Measurements on NaBrO3 (P213) find a = 6.733 Å (cubic). Calculations on NaBrO3 in P2_13 with vdW-DF2 yield an a of 6.795 Å.
In the lab, RbBi2 (Fd-3m) shows a = 9.609 Å (C15). With HSE06, we obtain for RbBi2 in Fd-3m an a of 9.634 Å.
In the lab, BiOBr (P4/nmm) shows a = 3.915, c = 8.076 Å (tetragonal). With PBEsol, we obtain for tetragonal BiOBr in P4/nmm an a of 3.905 Å and a cell parameter along the c axis of 8.308 Å.
As measured, Sn4As3 (R-3m) has a = 4.087, c = 36.045 Å (X-ray diffraction). Calculations on Sn4As3 in R-3m with LDA yield an a of 4.051 Å and a cell parameter along the c axis of 35.523 Å.
Experimentally, Na2Se (Fm-3m) has a = 6.823 Å (antifluorite). With HSEsol, we obtain for antifluorite Na2Se in Fm-3m an a of 6.750 Å.
Experiment gives CuInTe2 (I-42d) a = 6.179, c = 12.365 Å (chalcopyrite, 298 K). Calculations on chalcopyrite CuInTe2 with PBE yield an a of 6.294 Å and a cell parameter along the c axis of 12.632 Å.
Measurements on TiFe (Pm-3m) find a = 2.979 Å. With LDA, we obtain for TiFe in Pm-3m an a of 2.885 Å.
Experiment gives BaS (Fm-3m) a = 6.38 Å (cF8). With revPBE+D3, we obtain for rocksalt BaS in Fm-3m an a of 6.360 Å.
When SbSI (Pnma) is measured, a = 8.533, b = 4.104, c = 10.142 Å (powder, 300 K, synchrotron XRD, on the paper's own axes). With r²SCAN+D4, we obtain for paraelectric SbSI an a of 8.712 Å, a unit-cell edge length b of 4.091 Å and a cell parameter along the c axis of 10.299 Å.
With AM05, we obtain for K2Mn(SO4)2·2H2O in P-1 an a of 6.595 Å, a unit-cell edge length b of 7.555 Å, a cell parameter along the c axis of 10.773 Å, an angle between the b and c axes of 72.25 °, a β of 73.78 ° and a unit cell angle ∠(a, b) of 68.47 °.
With LAK, we obtain for Pb2Nb2O3(SeO3)4 in C2/c an a of 26.774 Å, a unit-cell edge length b of 7.112 Å, a cell parameter along the c axis of 7.817 Å and a β of 94.59 °.
In experiments on Ga2Se3 (Cc), a = 6.661, b = 11.652, c = 6.649 Å (X-ray powder diffraction, on the paper's own axes). Calculations on beta-Ga2Se3 in Cc with BEEF-vdW yield an a of 6.853 Å, a unit-cell edge length b of 12.052 Å, a cell parameter along the c axis of 6.818 Å and a β of 108.58 °.
Measurements on Cr23C6 (Fm-3m) find a = 10.638 Å (cubic). With rev-vdW-DF2, we obtain for Cr23C6 in Fm-3m an a of 10.495 Å.
When Pd (Fm-3m) is measured, a = 3.891 Å. Calculations on fcc Pd with RPBE yield an a of 3.982 Å.
With PBE+D3, we obtain for K3NaSn3Se8 in P4/nbm an a of 8.059 Å and a cell parameter along the c axis of 13.687 Å.
Calculations on MgFe2O4 in Imma with r²SCAN+D3 (remark: D3 may have made this false) yield an a of 5.874 Å, a unit-cell edge length b of 5.908 Å and a cell parameter along the c axis of 8.304 Å.
With r²SCAN, we obtain for Na2CdGe2Se6 in Cc an a of 7.662 Å, a unit-cell edge length b of 13.295 Å, a cell parameter along the c axis of 12.231 Å and a β of 98.68 °.
Measurements on Eu3In2P4 (Pnnm) find a = 6.699, b = 16.097, c = 4.271 Å (90 K, diffraction, on the paper's own axes). With LAK, we obtain for Eu3In2P4 in Pnnm an a of 6.803 Å, a unit-cell edge length b of 16.172 Å and a cell parameter along the c axis of 4.328 Å.
Experiment gives HoFeO3 (Pnma) a = 5.283, b = 5.591, c = 7.61 Å (orthorhombic GdFeO3-type perovskite, 300 K, Pbnm setting, powder XRD, on the paper's own axes). With revPBE, we obtain for HoFeO3 in Pnma an a of 5.668 Å, a unit-cell edge length b of 7.704 Å and a cell parameter along the c axis of 5.300 Å.
When SmCrO3 (Pnma) is measured, a = 5.501, b = 7.645, c = 5.368 Å (polycrystal, 295 K, powder X-ray diffraction, on the paper's own axes). Calculations on orthorhombic SmCrO3 with rev-vdW-DF2 yield an a of 5.537 Å, a unit-cell edge length b of 7.629 Å and a cell parameter along the c axis of 5.331 Å.
In experiments on Hf2Cu (I4/mmm), a = 3.17, c = 11.133 Å (X-ray powder diffraction). Calculations on MoSi2-type Hf2Cu in I4/mmm with r²SCAN0 yield an a of 3.165 Å and a cell parameter along the c axis of 11.271 Å.
When Sm2O3 (C2/m) is measured, a = 14.16, b = 3.621, c = 8.84 Å (powder X-ray diffraction, on the paper's own axes). With r²SCAN, we obtain for B-type Sm2O3 an a of 14.233 Å, a unit-cell edge length b of 3.614 Å, a cell parameter along the c axis of 8.856 Å and a β of 99.92 °.
Measurements on RbSn2Br5 (I4/mcm) find a = 8.433, c = 14.735 Å (tetragonal, (NH4)Pb2Br5 type, 295 K, neutron powder diffraction). Calculations on RbSn2Br5 in I4/mcm with PBEsol yield an a of 8.224 Å and a cell parameter along the c axis of 14.824 Å.
In experiments on TaC (Fm-3m), a = 4.454 Å (cubic). Calculations on rocksalt TaC with LAK yield an a of 4.484 Å.
As measured, AgCd2GaS4 (Pmn21) has a = 8.139, b = 6.939, c = 6.601 Å (on the paper's own axes). Calculations on wurtz-stannite AgCd2GaS4 with vdW-DF3-opt2 yield an a of 8.149 Å, a unit-cell edge length b of 6.923 Å and a cell parameter along the c axis of 6.637 Å.
In experiments on Sr3Ga3TaSi2O14 (P321), a = 8.293, c = 5.077 Å (single crystal, single-crystal X-ray diffraction). With PBE0, we obtain for langasite-type Sr3Ga3TaSi2O14 an a of 8.322 Å and a cell parameter along the c axis of 5.077 Å.
When HgCl (I4/mmm) is measured, a = 4.478, c = 10.91 Å (diffraction). Calculations on HgCl in I4/mmm with r²SCAN-L yield an a of 4.534 Å and a cell parameter along the c axis of 11.111 Å.
Experiment gives MgCr2O4 (Fd-3m) a = 8.334 Å (spinel). With r²SCAN+U, we obtain for MgCr2O4 in Fd-3m an a of 8.346 Å.
When Co2FeGe (Fm-3m) is measured, a = 5.743 Å (powder X-ray diffraction). With r²SCAN+D3, we obtain for Heusler Co2FeGe in Fm-3m an a of 5.678 Å.
Experiment gives K3YF6 (P21/c) a = 6.338, b = 6.543 Å (single crystal, single-crystal X-ray diffraction, on the paper's own axes). Calculations on K3YF6 in P2_1/c with RPBE yield an a of 6.564 Å, a unit-cell edge length b of 6.785 Å, a cell parameter along the c axis of 11.461 Å and a β of 124.50 °.
Experimentally, LiGaTe2 (I-42d) has a = 6.338, c = 11.701 Å (chalcopyrite, 300 K, powder XRD). Calculations on chalcopyrite LiGaTe2 with LAK yield an a of 6.477 Å and a cell parameter along the c axis of 12.118 Å.
In experiments on Na2SrGeS4 (R3c), a = 23.543, c = 6.946 Å (296 K, diffraction). Calculations on Na2SrGeS4 in R3c with revPBE+D3 yield an a of 23.198 Å and a cell parameter along the c axis of 6.879 Å.